Simulation summary

We ran PET-OMat-S (machine-learned potential) on Ba4P2ClBr in P2/m and found that its ΔEf is -1.69 eV per atom. We ran r2SCAN+rVV10 on Cs2Pd2CoS4 in Fmmm and found that its ΔEf is -0.92 eV per atom. We ran DFT (LDA) on SrMgZn in P4/nmm and found that its ΔEf is -0.14 eV per atom. When YFCl2 in P63/mmc is calculated with DFT (LDA), the ΔEf is -3.16 eV per atom. We ran DFT-r2SCAN on NaYRuH6 in F-43m and found that its ΔEf is -0.60 eV per atom. We ran PET-MAD-S 1.6 (machine-learned potential) on Li5Pd in P-62m and found that its ΔEf is -0.17 eV per atom. When Sr2TaNO3 in Cmcm is calculated with DFT-HSE06, the ΔEf is -2.60 eV per atom. When Ba2PdPtTe2 in Pc is calculated with mBEEF (remark: doubtful: it includes the strain energy of another functional's geometry), the ΔEf is -1.32 eV per atom. When Rb2MgCl4 in I4/mmm is calculated with DFT-PBEsol, the ΔEf is -2.01 eV per atom. We ran optB88-vdW on Sn3Ge3S2Se2Te2 in Cm and found that its ΔEf is -0.36 eV per atom. When Ga5AsSb4 in I-4m2 is calculated with DFT-r2SCAN, the ΔEf is -0.26 eV per atom. We ran OFR2 on LiNi4Sb in F-43m (remark: doubtful: it includes the strain energy of another functional's geometry) and found that its ΔEf is -0.08 eV per atom. We ran DFT-HSE06 on Sr4GeTeI2 in P2/m and found that its ΔEf is -1.45 eV per atom. When Zr2TaRu6Al3 in Cmmm is calculated with rev-vdW-DF2 (remark: doubtful: it includes the strain energy of another functional's geometry), the ΔEf is -0.64 eV per atom. We ran DFT-HSE06 on SnZn4S5 in Imm2 and found that its ΔEf is -0.76 eV per atom. When Sr2Ag2SiGe in P4mm is calculated with rSCAN (remark: doubtful: it includes the strain energy of another functional's geometry), the ΔEf is -0.34 eV per atom. We ran RPA@r2SCAN on Pt2CuAl3 in P-3m1 (remark: doubtful: it includes the strain energy of another functional's geometry) and found that its ΔEf is -0.78 eV per atom. We ran DFT-HSE06 on ZnLa3O in Pm-3m and found that its ΔEf is -1.28 eV per atom. Experimentally, Cu2GeSe3 (Cc) has a formation enthalpy of -170 kJ/mol, or -0.3 eV per atom (at 298 K, by electromotive force measurements). We ran DFT-PBEsol on Cu2GeSe3 in Cmc21 and found that its ΔEf is -0.21 eV per atom. We ran DFT-HSE06 on Pd2Ag2Al in I4/mmm and found that its ΔEf is -0.60 eV per atom. We ran r2SCAN+D3(BJ)-ATM on CaY2S3O in Cm (remark: doubtful: it includes the strain energy of another functional's geometry) and found that its ΔEf is -2.77 eV per atom. We ran DFT-PBEsol on Y6Zn2AlIn3 in I4mm and found that its ΔEf is -0.48 eV per atom. We ran DFT-PBEsol on ordered Mg0.5Zn0.5Se0.5Te0.5 in R3m and found that its ΔEf is -0.78 eV per atom. When ordered Ba1.5Ca0.5SnBi in Fmmm is calculated with DFT-r2SCAN, the ΔEf is -0.76 eV per atom. When ScAl2Si2 in P-3m1 is calculated with DFT (LDA), the ΔEf is -0.34 eV per atom. We ran AM05 on TiIrNiGe in I-4m2 (remark: doubtful: it includes the strain energy of another functional's geometry) and found that its ΔEf is -0.59 eV per atom. When NiCu3In2 in P-3m1 is calculated with DFT-HSE06, the ΔEf is -0.07 eV per atom. When ZrNb5C6 in P4/mmm is calculated with PET-MAD-S 1.6 (machine-learned potential), the ΔEf is -0.74 eV per atom. When Pd2In (Pnma) is measured, the formation enthalpy is -181.2 kJ/mol, or -0.6261 eV/atom (powder, 320 K, liquid-tin solution calorimetry). When Pd2In in Fd-3m is calculated with DFT-r2SCAN, the ΔEf is -0.22 eV per atom. We ran DFT-PBEsol on In2Ga2PAs3 in Pmm2 and found that its ΔEf is -0.24 eV per atom. We ran DFT-HSE06 on BaAlGaTe4 in P-42m and found that its ΔEf is -1.01 eV per atom. When FrCs2I3Cl6 in C2/m is calculated with PET-MAD-S 1.6 (machine-learned potential), the ΔEf is -1.40 eV per atom.